Simulation summary

Sc3HfCd4 in P4/mmm (on the lattice of Sc3HfZn4) was studied in r2SCAN meta-GGA (remark: doubtful: the average over energy may be far from the value at the Fermi level itself, and can even change the other way), where its density of states within about 0.2 eV of the Fermi level equals 0.891 states/eV per atom.
Within GAM, SrAu₃Pb in P4/nmm (lattice parameters set to SrAu₃Ge values) is found to have a density of states within about 0.2 eV of the Fermi level of 0.425 states/eV per atom.
Within DFT (PBEsol), Ta5Fe4Cu in P4/mmm is found to have a density of states within about 0.2 eV of the Fermi level of 0.752 states/eV per atom, a spin polarisation near the Fermi level of 49.97 % and a largest spin moment on one atom of 1.113 μB.
As measured, CoPt (P4/mmm) has an ordered moment of 1.7 μB (for Co, on a powder). L10 CoPt was studied in DFT (PBEsol), where its density of states within about 0.2 eV of the Fermi level equals 1.102 states/eV per atom, its mean Fermi velocity equals 3.875 10⁵ m/s, its spin polarisation near the Fermi level equals -61.67 % and its largest spin moment on one atom equals 1.828 μB.
In3Se4 in R-3m was studied in rVV10, where its density of states within about 0.2 eV of the Fermi level equals 0.188 states/eV per atom, its shear modulus (Hill average) equals 18.04 GPa, its Young's modulus (Hill average) equals 47.07 GPa, its elastic constant C11 equals 83.66 GPa, its elastic constant C12 equals 34.18 GPa and its elastic constant C13 equals 23.62 GPa.
Within DFT (PBEsol), HfZrPtCo in F4̄3m is found to have a density of states within about 0.2 eV of the Fermi level of 1.039 states/eV per atom, a mean Fermi velocity of 4.476 10⁵ m/s, a shear modulus (Hill average) of 27.43 GPa, a Young's modulus (Hill average) of 78.11 GPa, an elastic constant C11 of 189.9 GPa and an elastic constant C12 of 161.2 GPa.
Within OFR2, TaNbCr₄Mo₂ in P4̄m2 is found to have a density of states within about 0.2 eV of the Fermi level of 0.567 states/eV per atom.
Within r2SCAN meta-GGA, YScNb3C4 in Cm (-1.2% biaxial strain in the (001) plane) is found to have a density of states within about 0.2 eV of the Fermi level of 0.305 states/eV per atom, an energy relative to the unstrained cell of 5.573 meV/atom and a mean in-plane stress, positive in tension of -5.579 GPa.
Nb3Ru3Ga2 in R3m (on the lattice of V3Ru3Ga2) was studied in HSE06 hybrid DFT, where its density of states within about 0.2 eV of the Fermi level equals 0.468 states/eV per atom.
Mn₂CoGe in F4̄3m was studied in DFT-LDA (remark: doubtful), where its density of states within about 0.2 eV of the Fermi level equals 1.088 states/eV per atom, its mean Fermi velocity equals 1.203 10⁵ m/s, its spin polarisation near the Fermi level equals 60.02 % and its largest spin moment on one atom equals 2.903 μB.
Sc₂OsNi in P4/mmm was studied in OFR2 (remark: doubtful), where its density of states within about 0.2 eV of the Fermi level equals 0.358 states/eV per atom.
W₃Sn in Pm3̄n was studied in r2SCAN meta-GGA, where its density of states within about 0.2 eV of the Fermi level equals 0.497 states/eV per atom, its shear modulus (Hill average) equals 119.4 GPa, its Young's modulus (Hill average) equals 310.9 GPa, its elastic constant C11 equals 488.1 GPa, its elastic constant C12 equals 147.6 GPa and its elastic constant C44 equals 93.91 GPa.
Nb₃Mo₃PbGe in R3 (ε_[0001] = +1%, uniaxial) was studied in r²SCAN+SOC, where its density of states within about 0.2 eV of the Fermi level equals 0.424 states/eV per atom.
Heusler ScPt₂Al was studied in HSE12s, where its density of states within about 0.2 eV of the Fermi level equals 0.335 states/eV per atom and its mean Fermi velocity equals 9.345 10⁵ m/s.
NbPt₂Al in Fm3̄m (lattice parameters set to NbRu₂Al values) was studied in DFT-LDA, where its density of states within about 0.2 eV of the Fermi level equals 0.755 states/eV per atom and its mean Fermi velocity equals 4.681 10⁵ m/s.
Pt₂Sn₃ in P2₁/m (+3% isotropic strain within the (010) plane) was studied in r²SCAN+rVV10, where its density of states within about 0.2 eV of the Fermi level equals 0.352 states/eV per atom.
Within DFT-LDA, Sc₂Pb in P4/nmm is found to have a density of states within about 0.2 eV of the Fermi level of 0.840 states/eV per atom.
Within PBEsol+SOC, Co₂Pt in P3̄m1 (-1% isotropic strain within the (0001) plane) is found to have a density of states within about 0.2 eV of the Fermi level of 0.852 states/eV per atom, a largest spin moment on one atom of 1.735 μB and a largest orbital moment on one atom, in size of 0.084 μB.
Hf₃V₂C₂N₃ in R3m was studied in DFT (PBEsol), where its density of states within about 0.2 eV of the Fermi level equals 0.393 states/eV per atom.
C₂Si₃ in Imma was studied in LAK, where its density of states within about 0.2 eV of the Fermi level equals 0.177 states/eV per atom.
Within HSE06 hybrid DFT, V4WC4N in R-3m is found to have a density of states within about 0.2 eV of the Fermi level of 0.407 states/eV per atom.
Within r2SCAN meta-GGA, Mn₃N in P6₃22 is found to have a density of states within about 0.2 eV of the Fermi level of 0.374 states/eV per atom, a spin polarisation near the Fermi level of 9.24 % and a largest spin moment on one atom of 3.174 μB.
VRh in P4/mmm ([110], [001] shear strain component = +3.38%) was studied in HSE06 hybrid DFT, where its density of states within about 0.2 eV of the Fermi level equals 0.772 states/eV per atom, its mean Fermi velocity equals 5.972 10⁵ m/s, its energy relative to the unstrained cell equals 6.267 meV/atom and its shear stress equals 4.267 GPa.
Within r²SCAN+rVV10, Pt₃S₂Se₂Te₂ in P3m1 is found to have a density of states within about 0.2 eV of the Fermi level of 0.345 states/eV per atom.
Measurements on Sr2Cu2CoO2S2 (I4/mmm) find an ordered moment of 3.8 μB (for Co, 5 K, powder neutron diffraction). Sr2Cu2CoO2S2 in I4/mmm was studied in r2SCAN meta-GGA (remark: doubtful: the cells may be in different spin or electronic states, so their differences needn't come from the stated change), where its density of states within about 0.2 eV of the Fermi level equals 0.305 states/eV per atom, its spin polarisation near the Fermi level equals -80.50 % and its largest spin moment on one atom equals 2.035 μB.
WCo2Ni in P4/mmm (+2.4% uniaxial strain along [001], other dimensions held) was studied in r²SCAN+rVV10 (remark: doubtful: the average over energy may be far from the value at the Fermi level itself, and can even change the other way), where its density of states within about 0.2 eV of the Fermi level equals 0.548 states/eV per atom.
SnZrSe₂Te₂ in C2/m was studied in DFT-LDA, where its density of states within about 0.2 eV of the Fermi level equals 0.476 states/eV per atom.
MoTiSe4 in C2/m (on the lattice of HfTiSe4) was studied in SCAN+rVV10, where its density of states within about 0.2 eV of the Fermi level equals 0.325 states/eV per atom, its spin polarisation near the Fermi level equals 90.89 % and its largest spin moment on one atom equals 1.875 μB.
Within DFT (PBEsol), USn in R-3m (+0.8% uniaxial strain along [0001]) is found to have a density of states within about 0.2 eV of the Fermi level of 2.180 states/eV per atom, a mean Fermi velocity of 2.380 10⁵ m/s, a spin polarisation near the Fermi level of 55.72 %, a largest spin moment on one atom of 1.759 μB, an energy relative to the unstrained cell of 0.819 meV/atom and a uniaxial stress, positive in tension of 1.500 GPa.
Within r2SCAN meta-GGA, PtNi₅ in P6̄2m is found to have a density of states within about 0.2 eV of the Fermi level of 1.465 states/eV per atom, a spin polarisation near the Fermi level of -81.06 % and a largest spin moment on one atom of 0.793 μB.
VFe3 in Pm-3n was studied in LAK (remark: doubtful), where its density of states within about 0.2 eV of the Fermi level equals 0.728 states/eV per atom, its spin polarisation near the Fermi level equals -15.65 % and its largest spin moment on one atom equals 2.858 μB.
Within HSEsol, RhNiCu₃Al₅ in P4mm ((100)-plane biaxial strain: +2%, cell clamped out of plane) is found to have a density of states within about 0.2 eV of the Fermi level of 0.236 states/eV per atom, an energy relative to the unstrained cell of 9.174 meV/atom and a mean in-plane stress, positive in tension of 5.675 GPa.